DFT results

crystal; space group; system; lab value; functional; calculated band gap [eV]
rhombohedral KTiSe2; R3m; -4.5% biaxial strain in the (0001) plane; -; r2SCAN meta-GGA; 0.00
ZnGa2S4; Ama2; -; -; PBE+D4; 1.54
cubic Na2PtI6; Fm-3m; -; -; HSE06@PBE; 0.90
rhombohedral ZrSSe; R3m; -; ZrSSe (alloy, P-3m1): band gap = 1.32 eV (optical absorption); HSE06@PBE; 1.01
orthorhombic W2IrPt; Pmm2; -2.25% biaxial strain in the (100) plane, other dimensions held; -; DFT-LDA; 0.00
W2SeTe3; P3m1; at 3 GPa; -; PBE+D3(BJ); 0.46
Sr2ScNbO6; Amm2; +3% biaxial strain in the (010) plane; -; revPBE; 1.96
orthorhombic Pb2ZrSnO6; Pmm2; +3.6% biaxial strain in the (010) plane; -; GLLB-SC; 3.85
wurtzite MgTe; -; -1% biaxial strain in the (0001) plane; unstrained MgTe (β, wurtzite, P63mc): band gap = 3.49 eV (direct); HSE06 hybrid DFT; 3.15
HfZr3O8; Amm2; -3% biaxial strain in the (001) plane; -; HSE06@PBE; 6.32
cubic GaGe; F-43m; -; -; rSCAN; 0.00
hexagonal V4ZnPbC2; P-6m2; on the lattice of Ti4ZnPbC2; -; GGA-PBE; 0.00
TaNb2AsO10; Pm; at 2.5 GPa; -; GGA-PBE; 1.42
InGaO3; Cm; -; InGaO3 (β-Ga2O3 type, C2/m): band gap = 3.3 eV (approximate); GW (G0W0@PBE); 2.93
orthorhombic GeTiO4; Cmmm; on the lattice of GeSiO4; -; PBE0; 3.93
orthorhombic HfCSi; Fdd2; at 1.5 GPa; -; GGA-PBE; 0.00